{"compound": "Ga6N5As", "space_group": "P31m", "method": "GAM", "remark": "without LO-TO splitting", "highest Γ-point phonon frequency [cm-1]": 584}
{"compound": "AlSiCN", "space_group": "P3m1", "method": "r2SCAN", "remark": "without LO-TO splitting", "highest Γ-point phonon frequency [cm-1]": 802}
{"compound": "Sr3CaO4", "space_group": "Pm-3m", "system": "-0.5% [001] uniaxial strain", "method": "PBEsol", "remark": "without LO-TO splitting", "highest Γ-point phonon frequency [cm-1]": 344}
{"compound": "beta-HgS", "space_group": "F-43m", "system": "-0.5% [001] uniaxial strain", "method": "BLYP", "remark": "without LO-TO splitting", "highest Γ-point phonon frequency [cm-1]": 135, "observed": "HgS (F-43m): highest zone-centre phonon 177 cm⁻¹ (film, optical spectra)"}
{"compound": "TaSb4", "space_group": "C2/c", "system": "fixed VSb4 cell", "method": "PBEsol", "remark": "without LO-TO splitting", "highest Γ-point phonon frequency [cm-1]": 230}
{"compound": "RbLiGa2S4", "space_group": "I-4", "system": "(100) plane strained biaxially by +2%", "method": "HSE06", "remark": "without LO-TO splitting", "highest Γ-point phonon frequency [cm-1]": 367}
{"compound": "NaLiCdO2", "space_group": "P3m1", "system": "+3% biaxial strain in the (11-20) plane", "method": "PBEsol", "remark": "without LO-TO splitting", "highest Γ-point phonon frequency [cm-1]": 482}
{"compound": "Li2CdI4", "space_group": "P-42m", "system": "(001) plane strained biaxially by +1.2%", "method": "LDA", "remark": "without LO-TO splitting", "highest Γ-point phonon frequency [cm-1]": 333}
{"compound": "CdZn2Te3", "space_group": "P31m", "method": "Stillinger-Weber (force field)", "remark": "without LO-TO splitting", "highest Γ-point phonon frequency [cm-1]": 271}
{"compound": "Pd3Se2", "space_group": "R32", "system": "under an applied pressure of 2.5 GPa", "method": "MACE-MPA-0 (machine-learned potential)", "remark": "without LO-TO splitting", "highest Γ-point phonon frequency [cm-1]": 152}
{"compound": "Y5SbP4", "space_group": "Immm", "system": "+4.5% shear, axes [010] and [001]", "method": "r2SCAN", "remark": "without LO-TO splitting", "highest Γ-point phonon frequency [cm-1]": 307}
{"compound": "NiAu2Sn2", "space_group": "P-6m2", "method": "HSE12", "remark": "without LO-TO splitting", "highest Γ-point phonon frequency [cm-1]": 188}
{"compound": "Cr3Rh", "space_group": "Pm-3m", "method": "HSE06", "remark": "without LO-TO splitting", "highest Γ-point phonon frequency [cm-1]": 308}
{"compound": "Ti2ZnSn", "space_group": "P4/mmm", "method": "r2SCAN", "remark": "without LO-TO splitting", "highest Γ-point phonon frequency [cm-1]": 296}
{"compound": "AgLu2AsSe2", "space_group": "I-4m2", "system": "fixed AgIn2AsSe2 cell", "method": "r2SCAN", "remark": "without LO-TO splitting", "highest Γ-point phonon frequency [cm-1]": 223}
{"compound": "Si4GeSn3", "space_group": "R3m", "method": "HSE06", "remark": "without LO-TO splitting", "highest Γ-point phonon frequency [cm-1]": 462}
{"compound": "Cs4Sn3PbSb4", "space_group": "P3m1", "system": "(10-10) plane strained biaxially by -2.4%", "method": "HSE06", "remark": "without LO-TO splitting", "highest Γ-point phonon frequency [cm-1]": 167}
{"compound": "Sc2S", "space_group": "P4/nmm", "system": "(100) plane strained biaxially by +1.5%", "method": "r2SCAN", "remark": "without LO-TO splitting", "highest Γ-point phonon frequency [cm-1]": 338}
{"compound": "CaPtMnSi2", "space_group": "I-4m2", "method": "PBEsol", "remark": "without LO-TO splitting", "highest Γ-point phonon frequency [cm-1]": 377}
{"compound": "CdI2-type SiS2", "system": "+1.5% [11-20] uniaxial strain", "method": "PBEsol+D3", "remark": "without LO-TO splitting", "highest Γ-point phonon frequency [cm-1]": 568, "observed": "unstrained SiS2 (bulk chain structure of edge-sharing tetrahedra, Ibam): highest zone-centre phonon 630 cm⁻¹ (Raman)"}
{"compound": "NbO", "space_group": "Pm-3m", "system": "+3% biaxial strain in the (110) plane", "method": "r2SCAN", "remark": "without LO-TO splitting", "highest Γ-point phonon frequency [cm-1]": 468}
{"compound": "Ga2Al2N3P", "space_group": "Cmm2", "system": "+1% biaxial strain in the (001) plane", "method": "r2SCAN", "remark": "without LO-TO splitting", "highest Γ-point phonon frequency [cm-1]": 606}
{"compound": "RbK2LaI6", "space_group": "R3", "method": "PBEsol", "remark": "without LO-TO splitting", "highest Γ-point phonon frequency [cm-1]": 135}
{"compound": "TiPtSi", "space_group": "P63mc", "method": "PET-OMat-S (machine-learned potential)", "remark": "without LO-TO splitting", "highest Γ-point phonon frequency [cm-1]": 331}
{"compound": "Ag2AlBS4", "space_group": "I-4", "method": "PBEsol", "remark": "without LO-TO splitting", "highest Γ-point phonon frequency [cm-1]": 615}
{"compound": "Ag2CaPbBr6", "space_group": "R3", "system": "on the lattice of Na2CaPbBr6", "method": "PBEsol", "remark": "without LO-TO splitting", "highest Γ-point phonon frequency [cm-1]": 160}
{"compound": "stannite-type Cu2HgGeS4", "system": "+1.12% shear, axes [001] and [110]", "method": "PBEsol", "remark": "without LO-TO splitting", "highest Γ-point phonon frequency [cm-1]": 367}
{"compound": "InAl2P2As", "space_group": "Cm", "method": "r2SCAN", "remark": "without LO-TO splitting", "highest Γ-point phonon frequency [cm-1]": 440}
{"compound": "Cd4TaNbN6", "space_group": "C2", "method": "PBEsol", "remark": "without LO-TO splitting", "highest Γ-point phonon frequency [cm-1]": 759}
{"compound": "In2GaAsSb2", "space_group": "P-4m2", "method": "PBEsol", "remark": "without LO-TO splitting", "highest Γ-point phonon frequency [cm-1]": 215}
{"compound": "B6P2AsSb3", "space_group": "P3m1", "method": "PBEsol", "remark": "without LO-TO splitting", "highest Γ-point phonon frequency [cm-1]": 747}
{"compound": "WReS3Te", "space_group": "P3m1", "system": "+3.38% shear strain between [0001] and [1-100]", "method": "rVV10", "remark": "without LO-TO splitting", "highest Γ-point phonon frequency [cm-1]": 405}